First-principles data

compound, symmetry, functional, volume [Å³ per atom], experimental value
Li₂Te, Pnma, r2SCAN meta-GGA, 21.5, Li2Te (Fm-3m): volume = 22.93 Å³/atom (diffraction)
Li3Ir, Fm-3m, DFT (PBE), 13.3, -
CsPd₂As₂, C2/m, r2SCAN+rVV10, 25.9, -
TaNb₂Sn, P4₂/mmc, r2SCAN meta-GGA, 18.6, -
HfTiInN, P3̄m1, r2SCAN meta-GGA, 15.6, -
defect chalcopyrite HgIn₂Te₄, -, r2SCAN+rVV10, 35.1, volume = 33.81 Å³/atom (diffraction)
CsRbMoSe₄, Pnma, r2SCAN+rVV10, 34.0, -
CsRbRe2O8, I-4, r2SCAN meta-GGA, 20.1, -